DFT results

CaMgW₂O₈ (No. 82) by PET-OMAD-S (machine-learned potential) (remark: without LO-TO splitting) => maximum zone-center phonon frequency (no LO-TO splitting) 892 cm^-1
RuAl₂ (No. 139), at 4 GPa by GGA-PBE (remark: without LO-TO splitting) => maximum zone-center phonon frequency (no LO-TO splitting) 448 cm^-1
ZrSiTe (No. 129), -1% uniaxial strain along [110] by PET-OMAD-S+D3(BJ) (machine-learned potential) (remark: without LO-TO splitting) => maximum zone-center phonon frequency (no LO-TO splitting) 338 cm^-1
S (No. 152) by DFT-LDA (remark: doubtful: it relaxed to a cell whose proportions differ from the given one's by over 8%; without LO-TO splitting) => maximum zone-center phonon frequency (no LO-TO splitting) 437 cm^-1 [expt.: S (orthorhombic (rhombic), Fddd): highest zone-centre phonon = 473 cm⁻¹ (polycrystal, 300 K, Raman-active Ag internal mode, Raman scattering)]
PdCuSn8 (C222) by PET-OMat-S (machine-learned potential) (remark: without LO-TO splitting) => maximum zone-center phonon frequency (no LO-TO splitting) 155 cm^-1
Au₂Mn₂AsSb (No. 99) by PET-OMat-S (machine-learned potential) (remark: without LO-TO splitting) => maximum zone-center phonon frequency (no LO-TO splitting) 183 cm^-1
CsLaSn₂O₆ (No. 121) by MACE-MPA-0 (machine-learned potential) (remark: without LO-TO splitting) => maximum zone-center phonon frequency (no LO-TO splitting) 636 cm^-1
Pb₂SnHfO₆ (No. 99) by SevenNet-l3i5 (machine-learned potential) (remark: without LO-TO splitting) => maximum zone-center phonon frequency (no LO-TO splitting) 733 cm^-1
AuCu3Sn4 (C2/m) by MACE-MPA-0 (machine-learned potential) (remark: without LO-TO splitting) => maximum zone-center phonon frequency (no LO-TO splitting) 191 cm^-1
InGaAlN₃ (No. 156) by GGA-PBE (remark: without LO-TO splitting) => maximum zone-center phonon frequency (no LO-TO splitting) 723 cm^-1
Li₅BiO (No. 216) by MACE-MPA-0 (machine-learned potential) (remark: without LO-TO splitting) => maximum zone-center phonon frequency (no LO-TO splitting) 751 cm^-1
Al₂PSb (No. 156), on the lattice of Al2AsSb by PET-MAD-S 1.6+D3(BJ) (machine-learned potential) (remark: without LO-TO splitting) => maximum zone-center phonon frequency (no LO-TO splitting) 385 cm^-1
TaNb₂Ru₃ (No. 123) by SevenNet-0 (machine-learned potential) (remark: without LO-TO splitting) => maximum zone-center phonon frequency (no LO-TO splitting) 145 cm^-1
Pb₂TiSnO₆ (No. 87) by MACE-MPA-0 (machine-learned potential) (remark: without LO-TO splitting) => maximum zone-center phonon frequency (no LO-TO splitting) 714 cm^-1
AlN by PET-OMat-S (machine-learned potential) (remark: without LO-TO splitting) => maximum zone-center phonon frequency (no LO-TO splitting) 704 cm^-1 [expt.: AlN (F-43m): highest zone-centre phonon = 646 cm⁻¹ (film, infrared spectroscopic ellipsometry)]
Hf₈Al₄CN₃ (No. 164) by SevenNet-l3i5 (machine-learned potential) (remark: without LO-TO splitting) => maximum zone-center phonon frequency (no LO-TO splitting) 532 cm^-1
ZrN (Fm-3m), on the lattice of InN by PET-MAD-S 1.6 (machine-learned potential) (remark: without LO-TO splitting) => maximum zone-center phonon frequency (no LO-TO splitting) 445 cm^-1
GeBiSbTe₄ (No. 119) by PET-OMat-S (machine-learned potential) (remark: without LO-TO splitting) => maximum zone-center phonon frequency (no LO-TO splitting) 108 cm^-1
Cd₆S₅Se (No. 8) by MACE-MPA-0 (machine-learned potential) (remark: without LO-TO splitting) => maximum zone-center phonon frequency (no LO-TO splitting) 271 cm^-1
PdAu₂In₃ (No. 160) by PET-MAD-S 1.6 (machine-learned potential) (remark: without LO-TO splitting) => maximum zone-center phonon frequency (no LO-TO splitting) 174 cm^-1
ZrNCl, sheet, +1.5% uniaxial strain in its plane, at right angles to a shortest lattice vector, other dimensions held by GGA-PBEsol (remark: without LO-TO splitting) => maximum zone-center phonon frequency (no LO-TO splitting) 661 cm^-1
B2 ScRu, +1% biaxial strain in the (111) plane by GGA-PBEsol (remark: without LO-TO splitting) => maximum zone-center phonon frequency (no LO-TO splitting) 223 cm^-1
CuGaSi (F-43m), on the lattice of AgGaSi by PET-OMat-S (machine-learned potential) (remark: without LO-TO splitting) => maximum zone-center phonon frequency (no LO-TO splitting) 178 cm^-1
HfLu (P-6m2), on the lattice of HfZr by MACE-MPA-0 (machine-learned potential) (remark: without LO-TO splitting) => maximum zone-center phonon frequency (no LO-TO splitting) 98 cm^-1